Relaxed structures from a DFT study of Zr on Ta's site in LiTaO3 (R3c)

They can include metastable forms and reference structures, such as a clean host or a free molecule. Learned potentials proposed many of the starting structures, and made any amorphous part.

A periodic cell (Li16O48Ta15Zr, charge +1), relaxed in r2SCAN with forces of up to 0.38 eV/Å left:
80
Lattice="5.1374 -8.8982 0 -5.1374 -8.8982 0 -5.1374 -2.9661 -9.201" pbc="T T T"
Li -5.141 -11.822 -9.189
Li -0.067 -11.818 -9.116
Ta -5.148 -14.797 -8.504
Ta -7.732 -10.352 -8.455
Ta -2.591 -10.371 -8.477
Ta -5.133 -5.935 -8.489
O -4.111 -16.129 -7.552
O -4.492 -13.273 -7.564
O -4.234 -19.402 -7.493
O -1.626 -15.072 -7.501
O -6.753 -15.046 -7.496
O -6.719 -11.705 -7.537
O -1.586 -11.684 -7.534
O -4.232 -10.567 -7.514
O -7.037 -8.86 -7.476
O -1.905 -8.848 -7.533
O -4.107 -7.264 -7.548
O -4.414 -4.448 -7.529
Li -5.14 -17.681 -7.048
Li -2.557 -13.332 -7.007
Li -5.105 -8.896 -6.871
Li -2.524 -4.466 -6.834
Ta -2.6 -16.389 -6.207
Zr 0.023 -11.974 -6.179
Ta -5.172 -11.862 -6.203
Ta -2.585 -7.425 -6.199
O -3.663 -17.705 -5.251
O -1.058 -13.411 -5.295
O -3.509 -12.112 -5.257
O -3.647 -8.72 -5.266
O -3.328 -14.864 -5.193
O -6.12 -13.21 -5.245
O -5.778 -10.345 -5.2
O -0.953 -7.82 -5.221
O -6.128 -7.628 -5.173
O -3.158 -5.9 -5.206
O -3.392 -3.151 -5.156
Li -2.88 -10.383 -4.628
Li -5.09 -5.965 -4.563
Li -0.116 -5.964 -4.572
O -1.02 -10.811 -4.511
Li 2.571 -10.382 -4.538
Ta -2.597 -13.49 -4.074
Ta -5.163 -8.872 -3.88
Ta -2.544 -4.393 -3.879
Ta 0.007 -8.85 -3.773
O -1.583 -11.597 -3.357
O -4.059 -10.209 -2.978
O -1.472 -5.756 -2.968
O -1.634 -17.991 -2.891
O -1.562 -14.603 -2.897
O 0.969 -13.56 -2.902
O -4.124 -13.501 -2.882
O 1.045 -10.199 -2.895
O 0.693 -7.36 -2.895
O -4.495 -7.35 -2.929
O -1.865 -2.909 -2.873
O -1.623 -8.955 -2.773
Li -5.066 -11.842 -2.289
Li -2.551 -7.266 -2.268
Li 0.129 -11.858 -2.239
Li 2.602 -7.384 -2.183
Ta -0.005 -14.814 -1.579
Ta 2.595 -10.372 -1.56
Ta -2.596 -10.253 -1.564
Ta 0 -5.877 -1.566
O -3.543 -11.689 -0.701
O -0.942 -10.595 -0.651
O -1.014 -16.133 -0.633
O -0.644 -13.267 -0.646
O 1.569 -11.694 -0.629
O -3.277 -8.842 -0.566
O 1.927 -8.837 -0.618
O -1.021 -7.198 -0.61
O -3.492 -6.131 -0.608
O 1.647 -6.126 -0.62
O -0.658 -4.369 -0.623
O -0.903 -1.653 -0.57
Li -2.564 -13.338 -0.007
Li 2.552 -13.313 -0.001

A periodic cell (Li38O114Ta37Zr, charge +1), relaxed in r2SCAN:
190
Lattice="7.706 10.3812 4.6005 12.8434 -1.483 -4.6005 -5.1374 11.8642 -4.6005" pbc="T T T"
Li 7.665 10.389 -9.172
O 8.411 8.896 -7.545
O 6.107 10.539 -7.544
O 8.593 11.727 -7.498
Li 5.135 8.903 -7.013
Li 7.708 13.451 -7.049
Li 10.312 8.89 -6.843
Ta 10.267 5.954 -6.156
Zr 7.729 10.267 -6.191
Ta 2.532 10.369 -6.203
Ta 10.244 14.795 -6.17
O 6.657 8.827 -5.295
O 4.195 10.128 -5.257
O 4.088 13.51 -5.258
O 12.209 3.021 -5.216
O 9.275 4.62 -5.206
O 6.773 5.714 -5.221
O 11.926 5.736 -5.212
O 4.407 7.393 -5.213
O 9.639 7.476 -5.206
O 1.542 9.048 -5.232
O 11.883 9.04 -5.206
O -0.933 10.183 -5.211
O 9.449 10.19 -5.165
O 1.929 11.895 -5.206
O 12.196 11.902 -5.213
O 9.179 13.444 -5.237
O 6.766 14.451 -5.228
O 11.892 14.599 -5.207
O 9.605 16.321 -5.201
O 11.828 17.954 -5.236
Li 10.283 2.969 -4.573
Li 2.506 7.402 -4.558
Li 7.738 7.37 -4.55
Li 12.866 7.417 -4.554
Li 4.827 11.844 -4.634
Li -0.015 11.874 -4.559
Li 7.678 16.298 -4.577
Li 12.825 16.306 -4.6
O 6.693 11.437 -4.526
Li 10.269 11.859 -4.536
Ta 5.121 8.751 -4.072
Ta 10.255 -0.011 -3.887
Ta 7.693 4.445 -3.875
Ta 12.857 4.479 -3.893
Ta -0.002 8.922 -3.864
Ta 10.285 8.938 -3.864
Ta 12.831 13.308 -3.895
Ta 2.541 13.373 -3.885
Ta 10.261 17.787 -3.891
Ta 15.409 17.768 -3.893
Ta -2.604 13.335 -3.85
Ta 7.716 13.396 -3.78
O 6.134 10.651 -3.368
O 3.643 12.029 -2.979
O 8.61 -0.205 -2.922
O 5.784 1.528 -2.896
O 10.924 1.516 -2.927
O 3.573 3.135 -2.907
O 8.717 3.122 -2.925
O 13.868 3.144 -2.939
O 6.057 4.24 -2.91
O 11.226 4.229 -2.898
O 3.228 5.999 -2.929
O 8.332 5.986 -2.92
O 13.508 5.991 -2.926
O 1.027 7.598 -2.933
O 6.133 7.63 -2.89
O 11.311 7.574 -2.922
O -1.643 8.699 -2.906
O 3.558 8.732 -2.909
O 8.654 8.687 -2.898
O 13.808 8.698 -2.92
O 0.661 10.447 -2.924
O 10.954 10.435 -2.871
O 16.074 10.443 -2.936
O -1.565 12.026 -2.908
O 8.741 12.049 -2.885
O 13.852 12.017 -2.924
O 0.924 13.145 -2.912
O 11.203 13.148 -2.907
O 16.339 13.162 -2.907
O -1.936 14.866 -2.901
O 3.225 14.871 -2.913
O 8.381 14.885 -2.894
O 13.504 14.861 -2.93
O 1.009 16.466 -2.917
O 6.169 16.475 -2.93
O 11.282 16.46 -2.935
O 16.422 16.457 -2.922
O 3.502 17.572 -2.924
O 8.628 17.589 -2.902
O 13.756 17.57 -2.936
O 10.906 19.318 -2.938
O 6.077 13.289 -2.795
Li 7.715 1.48 -2.264
Li 10.283 5.938 -2.275
Li 15.42 5.931 -2.273
Li 0.026 5.955 -2.253
Li 2.626 10.396 -2.286
Li -0.011 14.831 -2.264
Li 15.429 14.823 -2.255
Li 7.69 19.282 -2.264
Li 5.145 5.936 -2.238
Li 7.818 10.386 -2.232
Li 12.87 10.374 -2.249
Li 10.291 14.835 -2.233
Li 5.134 14.93 -2.241
Ta 0 2.971 -1.574
Ta 5.114 2.961 -1.563
Ta 10.261 2.953 -1.6
Ta 2.6 7.444 -1.592
Ta 7.705 7.421 -1.569
Ta 12.836 7.423 -1.588
Ta 17.978 7.411 -1.587
Ta 0.009 11.846 -1.569
Ta 15.418 11.859 -1.574
Ta 5.122 11.997 -1.562
Ta 12.86 16.236 -1.638
Ta 2.568 16.305 -1.579
Ta 5.126 20.768 -1.571
Ta 10.298 11.874 -1.548
Ta 7.693 16.355 -1.544
O 4.179 10.56 -0.7
O 6.776 11.649 -0.66
O 1.907 0.046 -0.603
O 4.12 1.651 -0.605
O 1.643 2.756 -0.616
O 6.778 2.766 -0.601
O 4.49 4.501 -0.607
O 9.665 4.478 -0.614
O 1.577 6.122 -0.63
O 6.704 6.099 -0.61
O 11.847 6.096 -0.62
O 4.223 7.207 -0.605
O 9.356 7.2 -0.612
O 14.494 7.186 -0.628
O 17.324 8.946 -0.635
O 1.944 8.971 -0.636
O 7.062 8.97 -0.638
O 12.211 8.958 -0.62
O 9.281 10.55 -0.614
O 14.414 10.545 -0.613
O 19.536 10.548 -0.631
O 1.672 11.679 -0.632
O 11.946 11.682 -0.591
O 17.062 11.667 -0.627
O 4.45 13.405 -0.576
O 9.637 13.406 -0.601
O 14.77 13.396 -0.619
O 1.561 14.987 -0.621
O 6.694 15.012 -0.607
O 11.841 14.976 -0.632
O 4.221 16.105 -0.617
O 9.346 16.109 -0.61
O 1.919 17.835 -0.629
O 7.039 17.863 -0.604
O 4.123 19.424 -0.642
O 1.635 20.552 -0.609
Li 2.563 4.457 0.038
Li 7.717 4.462 0.035
Li 5.145 8.907 0.01
Li 10.279 8.9 0.037
Li 15.401 8.881 0.013
Li 7.705 13.357 0.041
Li 5.127 17.811 0.047
Li 2.545 13.36 0.074
Li 12.856 13.354 0.06
Ta 5.13 5.929 0.739
Ta 10.285 5.943 0.722
Ta 2.59 10.393 0.701
Ta 7.701 10.39 0.722
Ta 12.838 10.392 0.73
Ta 10.275 14.84 0.735
Ta 5.151 14.879 0.765
O 3.595 9.065 1.648
O 3.496 5.703 1.716
O 5.791 7.459 1.687
O 10.919 7.47 1.681
O 13.834 9.045 1.676
O 8.705 9.067 1.677
O 6.063 10.182 1.681
O 11.193 10.18 1.689
O 8.344 11.929 1.664
O 6.142 13.52 1.674
O 8.634 14.639 1.691
O 5.808 16.382 1.701
Li 7.715 7.408 2.322
Li 5.144 11.871 2.335
Li 10.267 11.873 2.348

A periodic cell (Li16O48Ta15Zr, charge +3), relaxed in r2SCAN with forces of up to 0.40 eV/Å left:
80
Lattice="5.1374 -8.8982 0 -5.1374 -8.8982 0 -5.1374 -2.9661 -9.201" pbc="T T T"
Li -7.623 -16.365 -9.178
Li -5.136 -11.846 -9.169
Ta -4.934 -5.884 -8.562
Ta -5.15 -14.795 -8.502
Ta -2.624 -10.343 -8.499
Ta -7.705 -10.278 -8.435
O -4.55 -13.222 -7.609
O -1.552 -11.639 -7.599
O -1.929 -8.82 -7.562
O -4.308 -4.401 -7.579
O -4.226 -19.335 -7.463
O -4.002 -16.047 -7.53
O -6.728 -15.076 -7.473
O -6.747 -11.651 -7.497
O -4.237 -10.548 -7.503
O -7.032 -8.74 -7.49
O -4.141 -7.248 -7.485
Li -5.174 -17.617 -7.114
Li -2.689 -13.104 -7.085
O -1.466 -14.631 -6.946
Li -5.108 -8.871 -6.834
Li -2.476 -4.483 -6.795
Zr 0.088 -11.896 -6.303
Ta -5.196 -11.85 -6.204
Ta -2.583 -7.456 -6.171
Ta -2.634 -16.421 -6.091
O -1.101 -13.763 -5.769
O -3.471 -12.156 -5.325
O -3.633 -17.738 -5.189
O -6.119 -13.202 -5.236
O -5.77 -10.358 -5.164
O -3.628 -8.746 -5.228
O -0.927 -7.857 -5.226
O -3.127 -5.922 -5.181
O -3.43 -3.18 -5.153
O -3.405 -14.924 -5.089
O -6.126 -7.673 -5.128
O -1.001 -10.886 -4.666
Li -2.847 -10.415 -4.673
Li -0.209 -6.018 -4.601
Li 2.582 -10.43 -4.477
Li -5.052 -6.054 -4.547
Ta -2.718 -13.501 -4.045
Ta -2.553 -4.392 -3.876
Ta -5.148 -8.903 -3.848
Ta 0.008 -8.863 -3.754
O -1.439 -11.815 -3.58
O -1.523 -14.551 -2.988
O 0.974 -13.574 -2.902
O -4.042 -10.273 -2.941
O 1.029 -10.218 -2.887
O -4.484 -7.369 -2.92
O 0.638 -7.378 -2.853
O -1.464 -5.734 -2.93
O -1.882 -2.902 -2.87
O -1.611 -18.013 -2.844
O -4.134 -13.459 -2.841
O -1.657 -9.033 -2.802
Li -5.125 -11.808 -2.359
Li 0.12 -11.878 -2.264
Li -2.574 -7.25 -2.316
Li 2.592 -7.388 -2.195
Ta -0.013 -14.816 -1.599
Ta 2.573 -10.372 -1.54
Ta -2.602 -10.181 -1.539
Ta -0.05 -5.87 -1.51
O -1.058 -16.113 -0.684
O -0.967 -10.621 -0.669
O -0.622 -13.287 -0.619
O -3.518 -11.722 -0.649
O 1.559 -11.703 -0.625
O 1.906 -8.838 -0.61
O -1.03 -7.211 -0.58
O -3.503 -6.144 -0.612
O 1.636 -6.096 -0.642
O -3.289 -8.815 -0.527
O -0.7 -4.376 -0.495
O -0.937 -1.703 -0.504
Li 2.472 -13.346 -0.132
Li 5.004 -8.814 -0.007

A periodic cell (Li38O114Ta37Zr, charge +3), relaxed in r2SCAN:
190
Lattice="7.706 10.3812 4.6005 12.8434 -1.483 -4.6005 -5.1374 11.8642 -4.6005" pbc="T T T"
O 8.541 8.946 -7.619
O 6.128 10.574 -7.588
O 8.605 11.741 -7.525
Li 4.998 9.121 -7.077
Li 7.695 13.465 -7.073
O 6.25 7.63 -6.977
Li 10.376 8.892 -6.816
Zr 7.802 10.324 -6.328
Ta 2.5 10.389 -6.204
Ta 10.218 14.788 -6.175
Ta 10.264 5.955 -6.14
O 6.63 8.464 -5.789
O 4.231 10.1 -5.324
O 12.198 3.021 -5.197
O 9.273 4.619 -5.195
O 6.763 5.681 -5.19
O 11.931 5.735 -5.205
O 4.335 7.344 -5.157
O 9.644 7.469 -5.194
O 11.879 9.05 -5.212
O 1.551 9.054 -5.22
O -0.925 10.185 -5.21
O 9.423 10.167 -5.165
O 1.942 11.899 -5.186
O 12.206 11.916 -5.176
O 9.173 13.423 -5.245
O 4.094 13.51 -5.224
O 6.758 14.448 -5.216
O 11.879 14.582 -5.216
O 9.613 16.303 -5.169
O 11.831 17.954 -5.238
Li 12.738 16.255 -4.773
O 6.719 11.354 -4.704
Li 10.284 2.966 -4.563
Li 2.424 7.354 -4.565
Li 4.859 11.836 -4.637
Li 7.67 16.304 -4.579
Li 7.766 7.283 -4.525
Li 12.86 7.428 -4.547
Li 0.011 11.876 -4.531
Li 10.263 11.851 -4.535
Ta 5.006 8.735 -4.068
Ta 15.605 17.824 -3.993
Ta 10.241 0.026 -3.892
Ta 7.7 4.429 -3.86
Ta 12.825 4.483 -3.867
Ta 0.005 8.934 -3.854
Ta 10.29 8.944 -3.861
Ta -2.55 13.344 -3.886
Ta 12.823 13.345 -3.881
Ta 2.559 13.383 -3.855
Ta 10.255 17.802 -3.905
Ta 7.715 13.369 -3.794
O 6.303 10.411 -3.624
O 6.18 7.68 -2.99
O 3.656 11.995 -2.972
O 11.403 16.548 -2.951
O 10.866 19.35 -2.962
O 8.612 -0.196 -2.913
O 5.785 1.532 -2.895
O 10.919 1.54 -2.924
O 3.567 3.14 -2.888
O 8.711 3.11 -2.901
O 13.855 3.145 -2.928
O 6.055 4.239 -2.889
O 11.21 4.245 -2.874
O 3.213 5.998 -2.922
O 8.327 5.983 -2.92
O 13.508 5.983 -2.913
O 1.038 7.602 -2.928
O 11.315 7.575 -2.921
O -1.632 8.691 -2.902
O 8.672 8.681 -2.89
O 13.803 8.696 -2.912
O 3.565 8.759 -2.898
O 10.958 10.447 -2.878
O 16.062 10.448 -2.928
O 0.661 10.453 -2.91
O -1.555 12.039 -2.901
O 8.743 12.027 -2.9
O 13.854 12.053 -2.917
O 0.934 13.149 -2.892
O 11.204 13.184 -2.883
O 16.332 13.182 -2.89
O 8.359 14.849 -2.888
O -1.936 14.874 -2.911
O 3.215 14.877 -2.867
O 13.51 14.949 -2.94
O 1.018 16.504 -2.896
O 6.167 16.481 -2.924
O 16.417 16.477 -2.902
O 3.495 17.598 -2.888
O 8.648 17.553 -2.896
O 6.059 13.167 -2.84
Li 15.417 5.946 -2.284
Li 10.272 5.954 -2.261
Li 2.601 10.412 -2.258
Li 7.812 10.375 -2.256
Li 12.869 10.383 -2.278
Li 15.428 14.849 -2.253
Li -0.007 14.854 -2.262
Li 5.138 14.917 -2.258
Li 7.699 19.256 -2.267
Li 7.705 1.484 -2.236
Li 5.146 5.949 -2.239
Li 0.01 5.969 -2.233
Li 10.265 14.856 -2.236
Ta -0.014 2.978 -1.566
Ta 5.133 2.982 -1.555
Ta 10.249 2.956 -1.573
Ta 2.563 7.409 -1.556
Ta 7.697 7.426 -1.576
Ta 12.822 7.423 -1.586
Ta 17.97 7.423 -1.585
Ta 0.013 11.869 -1.551
Ta 10.288 11.879 -1.551
Ta 15.422 11.884 -1.583
Ta 12.828 16.193 -1.565
Ta 5.197 20.846 -1.643
Ta 5.07 12.016 -1.509
Ta 2.56 16.341 -1.543
Ta 7.686 16.337 -1.548
O 4.165 10.544 -0.68
O 6.754 11.631 -0.676
O 1.915 0.05 -0.623
O 4.131 1.641 -0.607
O 1.644 2.757 -0.63
O 6.781 2.756 -0.574
O 4.485 4.493 -0.585
O 9.648 4.479 -0.584
O 1.571 6.104 -0.613
O 6.673 6.112 -0.635
O 11.837 6.098 -0.608
O 4.216 7.209 -0.614
O 9.338 7.196 -0.61
O 14.494 7.178 -0.631
O 17.321 8.948 -0.627
O 1.941 8.961 -0.629
O 7.052 8.967 -0.638
O 12.212 8.957 -0.615
O 14.417 10.545 -0.613
O 9.278 10.55 -0.613
O 19.524 10.557 -0.643
O 1.673 11.679 -0.618
O 11.939 11.683 -0.592
O 17.065 11.681 -0.635
O 4.409 13.422 -0.551
O 9.63 13.395 -0.578
O 14.76 13.386 -0.597
O 11.842 14.948 -0.602
O 1.553 15.022 -0.6
O 6.668 14.994 -0.622
O 4.215 16.13 -0.596
O 9.351 16.072 -0.626
O 7.066 17.85 -0.598
O 4.177 19.413 -0.649
O 1.879 17.852 -0.522
O 1.615 20.522 -0.548
Li 2.545 4.445 0.031
Li 5.137 8.907 0.015
Li 10.274 8.895 -0.01
Li 15.409 8.867 0.003
Li 7.683 13.342 0.036
Li 7.691 4.484 0.052
Li 12.852 13.335 0.096
Li 2.509 13.379 0.096
Li 5.204 17.784 0.053
Ta 5.114 5.941 0.744
Ta 10.273 5.947 0.729
Ta 2.581 10.394 0.715
Ta 7.699 10.397 0.714
Ta 12.88 10.413 0.691
Ta 10.238 14.828 0.766
Ta 5.148 14.896 0.776
O 3.492 5.711 1.731
O 5.79 7.467 1.691
O 10.925 7.477 1.682
O 3.599 9.066 1.662
O 8.706 9.074 1.686
O 13.821 9.056 1.69
O 6.076 10.178 1.704
O 11.198 10.201 1.678
O 8.326 11.943 1.65
O 6.132 13.53 1.673
O 8.608 14.664 1.706
O 5.81 16.393 1.703
Li 7.704 7.442 2.228
Li 5.146 11.88 2.333
Li 10.251 11.91 2.324
Li 7.647 10.415 4.525

A periodic cell (Li16O48Ta15Zr, charge +3), relaxed in HSE06 with forces of up to 0.23 eV/Å left:
80
Lattice="5.1374 -8.8982 0 -5.1374 -8.8982 0 -5.1374 -2.9661 -9.201" pbc="T T T"
Li -7.618 -16.369 -9.192
Li -5.132 -11.847 -9.175
Ta -4.929 -5.879 -8.567
Ta -5.152 -14.797 -8.499
Ta -2.622 -10.344 -8.497
Ta -7.712 -10.28 -8.431
O -4.564 -13.227 -7.604
O -1.552 -11.628 -7.592
O -1.938 -8.824 -7.553
O -4.313 -4.394 -7.583
O -4.218 -19.344 -7.455
O -4.007 -16.04 -7.52
O -6.716 -15.088 -7.469
O -6.74 -11.629 -7.491
O -4.223 -10.561 -7.5
O -7.051 -8.737 -7.488
O -4.136 -7.229 -7.481
Li -5.177 -17.625 -7.122
Li -2.693 -13.105 -7.104
O -1.462 -14.618 -6.922
Li -7.613 -13.387 -6.809
Li -5.11 -8.872 -6.85
Zr 0.082 -11.91 -6.311
Ta -5.197 -11.852 -6.203
Ta -2.586 -7.455 -6.171
Ta -2.636 -16.42 -6.089
O -1.1 -13.776 -5.783
O -3.481 -12.168 -5.319
O -3.635 -17.722 -5.186
O -6.125 -13.191 -5.234
O -5.748 -10.365 -5.157
O -3.63 -8.737 -5.225
O -0.935 -7.863 -5.217
O -3.109 -5.929 -5.175
O -3.393 -14.922 -5.08
O -6.137 -7.69 -5.125
O -3.444 -3.194 -5.146
O -1.001 -10.906 -4.659
Li -2.844 -10.425 -4.686
Li -5.056 -6.062 -4.566
Li -0.208 -6.013 -4.612
Li 2.577 -10.435 -4.49
Ta -2.712 -13.502 -4.037
Ta -2.559 -4.392 -3.878
Ta -5.152 -8.9 -3.848
Ta 0.012 -8.857 -3.748
O -1.435 -11.808 -3.604
O -1.518 -14.54 -2.982
O 0.986 -13.588 -2.898
O -4.033 -10.257 -2.934
O 1.03 -10.201 -2.878
O -4.498 -7.371 -2.919
O -1.458 -5.721 -2.921
O -1.9 -2.905 -2.869
O -1.597 -18.032 -2.837
O -4.121 -13.463 -2.841
O -1.646 -9.033 -2.79
O 0.626 -7.38 -2.85
Li -5.124 -11.812 -2.389
Li 0.116 -11.879 -2.289
Li -2.577 -7.243 -2.328
Li 2.591 -7.395 -2.201
Ta -0.016 -14.815 -1.601
Ta 2.575 -10.374 -1.537
Ta -2.605 -10.164 -1.527
Ta -0.049 -5.868 -1.507
O -1.059 -16.096 -0.677
O -0.983 -10.627 -0.659
O -0.608 -13.285 -0.621
O -3.524 -11.709 -0.644
O 1.558 -11.692 -0.616
O 1.925 -8.84 -0.607
O -1.033 -7.189 -0.571
O -3.51 -6.149 -0.608
O 1.626 -6.107 -0.633
O -3.277 -8.808 -0.525
O -0.682 -4.374 -0.495
O -0.948 -1.714 -0.498
Li 2.471 -13.35 -0.149
Li 4.995 -8.816 -0.03

A periodic cell (Li16O48Ta15Zr, charge +1), relaxed in HSE06 with forces of up to 0.25 eV/Å left:
80
Lattice="5.1374 -8.8982 0 -5.1374 -8.8982 0 -5.1374 -2.9661 -9.201" pbc="T T T"
Li -5.14 -11.821 -9.194
Li -0.068 -11.819 -9.13
Ta -5.148 -14.799 -8.503
Ta -7.74 -10.358 -8.456
Ta -2.588 -10.371 -8.473
Ta -5.138 -5.942 -8.49
O -4.511 -13.279 -7.56
O -4.218 -19.412 -7.485
O -4.11 -16.118 -7.545
O -6.741 -15.058 -7.493
O -1.614 -15.082 -7.502
O -6.718 -11.687 -7.529
O -1.585 -11.674 -7.53
O -4.218 -10.577 -7.511
O -7.053 -8.862 -7.476
O -1.918 -8.854 -7.523
O -4.106 -7.249 -7.543
O -4.427 -4.451 -7.532
Li -5.141 -17.685 -7.057
Li -2.561 -13.335 -7.023
Li -5.103 -8.901 -6.88
Li -2.525 -4.472 -6.844
Ta -2.6 -16.399 -6.211
Zr 0.014 -11.986 -6.191
Ta -5.169 -11.863 -6.2
Ta -2.585 -7.428 -6.198
O -1.06 -13.407 -5.295
O -3.518 -12.12 -5.254
O -3.643 -8.709 -5.259
O -3.664 -17.687 -5.245
O -3.311 -14.866 -5.189
O -6.123 -13.195 -5.241
O -5.761 -10.352 -5.196
O -0.959 -7.823 -5.214
O -6.137 -7.64 -5.176
O -3.144 -5.912 -5.205
O -3.413 -3.164 -5.155
Li -2.881 -10.389 -4.642
Li 2.566 -10.387 -4.55
Li -5.091 -5.968 -4.571
Li -0.116 -5.958 -4.579
O -1.019 -10.81 -4.503
Ta -2.595 -13.487 -4.066
Ta -5.162 -8.871 -3.882
Ta -2.549 -4.393 -3.881
Ta 0.003 -8.845 -3.766
O -1.576 -11.583 -3.373
O -4.056 -10.193 -2.971
O -1.474 -5.743 -2.957
O -1.617 -18.002 -2.888
O -1.559 -14.59 -2.898
O 0.983 -13.57 -2.9
O -4.115 -13.508 -2.879
O 1.048 -10.177 -2.889
O -4.513 -7.354 -2.926
O 0.679 -7.363 -2.893
O -1.886 -2.913 -2.873
O -1.61 -8.956 -2.76
Li 0.128 -11.856 -2.254
Li -5.066 -11.846 -2.302
Li -2.555 -7.268 -2.276
Li 2.601 -7.385 -2.192
Ta -0.009 -14.81 -1.583
Ta 2.597 -10.37 -1.559
Ta -2.597 -10.249 -1.559
Ta 0.003 -5.878 -1.57
O -3.545 -11.672 -0.698
O -1.013 -16.115 -0.628
O -0.627 -13.27 -0.64
O 1.568 -11.676 -0.624
O -0.954 -10.601 -0.646
O -3.263 -8.847 -0.564
O 1.945 -8.839 -0.614
O -1.02 -7.179 -0.604
O -3.504 -6.138 -0.604
O 1.637 -6.134 -0.614
O -0.639 -4.371 -0.622
O -0.917 -1.664 -0.567
Li -2.565 -13.338 -0.02
Li 2.553 -13.311 -0.012

A periodic cell (Li16O48Ta15Zr, charge +3), relaxed in DD-RSH-CAM with forces of up to 0.13 eV/Å left:
80
Lattice="5.1374 -8.8982 0 -5.1374 -8.8982 0 -5.1374 -2.9661 -9.201" pbc="T T T"
Li -5.124 -11.846 -9.176
Ta -4.935 -5.879 -8.567
Ta -5.149 -14.8 -8.501
Ta -2.616 -10.345 -8.494
Ta -7.716 -10.273 -8.426
O -4.579 -13.231 -7.603
O -1.548 -11.619 -7.594
O -4.33 -4.398 -7.58
O -4.007 -16.026 -7.512
O -6.705 -15.103 -7.467
O -6.731 -11.608 -7.488
O -4.211 -10.578 -7.498
O -1.951 -8.827 -7.549
O -7.07 -8.739 -7.484
O -4.13 -7.211 -7.478
O -4.207 -19.357 -7.447
Li -5.181 -17.629 -7.138
Li -2.692 -13.104 -7.11
O -1.466 -14.617 -6.905
Li -5.106 -8.871 -6.86
Li -7.614 -13.39 -6.818
Zr 0.071 -11.915 -6.313
Ta -5.192 -11.853 -6.204
Ta -2.586 -7.457 -6.172
Ta -2.639 -16.416 -6.091
O -1.109 -13.773 -5.783
O -3.49 -12.185 -5.315
O -3.641 -17.7 -5.177
O -6.136 -13.174 -5.237
O -5.726 -10.372 -5.153
O -3.634 -8.723 -5.225
O -0.948 -7.873 -5.207
O -3.091 -5.935 -5.172
O -3.379 -14.925 -5.07
O -6.15 -7.704 -5.123
O -3.463 -3.21 -5.14
O -1.003 -10.915 -4.663
Li -2.842 -10.431 -4.696
Li -5.059 -6.068 -4.578
Li -0.207 -6.003 -4.621
Li -2.565 -1.542 -4.498
Ta -2.705 -13.499 -4.032
Ta -5.149 -8.902 -3.855
Ta -2.56 -4.394 -3.881
Ta 0.012 -8.85 -3.742
O -1.438 -11.813 -3.622
O -1.508 -14.523 -2.979
O 1.002 -13.604 -2.892
O -4.02 -10.239 -2.928
O 1.035 -10.185 -2.877
O -4.516 -7.374 -2.918
O -1.448 -5.707 -2.92
O -1.916 -2.909 -2.871
O -1.58 -18.051 -2.834
O -4.106 -13.47 -2.838
O -1.632 -9.045 -2.778
O 0.612 -7.38 -2.843
Li -5.121 -11.81 -2.414
Li 0.118 -11.88 -2.312
Li -2.579 -7.235 -2.34
Li 2.595 -7.4 -2.198
Ta -0.016 -14.809 -1.604
Ta 2.577 -10.38 -1.538
Ta -2.605 -10.155 -1.516
Ta -0.046 -5.863 -1.509
O -1.063 -16.082 -0.676
O -0.996 -10.641 -0.651
O -0.593 -13.289 -0.615
O -3.534 -11.686 -0.637
O 1.549 -11.678 -0.617
O 1.944 -8.842 -0.608
O -1.039 -7.167 -0.567
O -3.52 -6.159 -0.605
O 1.618 -6.124 -0.626
O -3.263 -8.804 -0.517
O -0.663 -4.377 -0.495
O -0.962 -1.728 -0.493
Li 2.466 -13.349 -0.17
Li -2.477 -13.408 0
Li 4.986 -8.814 -0.041

A periodic cell (Li16O48Ta15Zr, charge +1), relaxed in DD-RSH-CAM with forces of up to 0.22 eV/Å left:
80
Lattice="5.1374 -8.8982 0 -5.1374 -8.8982 0 -5.1374 -2.9661 -9.201" pbc="T T T"
Li -0.074 -11.821 -9.147
Ta -5.151 -14.799 -8.501
Ta -7.738 -10.354 -8.452
Ta -2.591 -10.371 -8.478
Ta -5.138 -5.941 -8.487
O -4.526 -13.278 -7.558
O -4.21 -19.422 -7.486
O -4.103 -16.105 -7.54
O -6.732 -15.076 -7.489
O -1.608 -15.095 -7.504
O -6.706 -11.666 -7.524
O -1.577 -11.662 -7.533
O -4.209 -10.591 -7.508
O -7.073 -8.857 -7.47
O -1.93 -8.858 -7.518
O -4.096 -7.236 -7.54
O -4.443 -4.446 -7.529
Li -5.139 -17.683 -7.075
Li -2.56 -13.332 -7.042
Li -5.1 -8.904 -6.889
Li -2.524 -4.473 -6.854
Ta -2.6 -16.396 -6.2
Zr 0.014 -11.994 -6.192
Ta -5.17 -11.865 -6.201
Ta -2.586 -7.427 -6.193
O -1.066 -13.397 -5.292
O -3.524 -12.134 -5.251
O -3.649 -8.703 -5.257
O -3.671 -17.67 -5.241
O -3.293 -14.859 -5.182
O -6.134 -13.179 -5.237
O -5.74 -10.353 -5.192
O -0.969 -7.836 -5.208
O -6.142 -7.659 -5.172
O -3.128 -5.91 -5.201
O -3.427 -3.183 -5.141
Li -2.881 -10.399 -4.651
Li 2.56 -10.392 -4.562
Li -5.096 -5.967 -4.581
Li -0.115 -5.948 -4.588
O -1.031 -10.812 -4.494
Ta -2.591 -13.491 -4.07
Ta -5.161 -8.869 -3.878
Ta -2.55 -4.395 -3.878
Ta -0.003 -8.844 -3.761
O -1.574 -11.577 -3.393
O -4.04 -10.177 -2.971
O -1.463 -5.728 -2.954
O -1.605 -18.025 -2.882
O -1.547 -14.57 -2.891
O 0.991 -13.589 -2.892
O -4.105 -13.523 -2.877
O 1.054 -10.164 -2.889
O -4.529 -7.35 -2.928
O 0.663 -7.362 -2.892
O -1.905 -2.914 -2.871
O -1.6 -8.963 -2.745
Li 0.126 -11.854 -2.273
Li -5.059 -11.849 -2.316
Li -2.547 -7.263 -2.287
Li 2.601 -7.386 -2.198
Ta -0.006 -14.815 -1.581
Ta 2.595 -10.369 -1.557
Ta 0.004 -5.884 -1.57
Ta -2.598 -10.244 -1.55
O -3.557 -11.657 -0.696
O -1.025 -16.101 -0.626
O -0.611 -13.274 -0.635
O 1.554 -11.664 -0.624
O -0.966 -10.619 -0.638
O -3.248 -8.843 -0.556
O 1.961 -8.836 -0.614
O -1.027 -7.162 -0.6
O -3.509 -6.155 -0.603
O 1.63 -6.147 -0.611
O -0.617 -4.369 -0.62
O -0.93 -1.683 -0.563
Li -2.567 -13.339 -0.032
Li 2.551 -13.308 -0.026
Li -0.002 -8.854 0
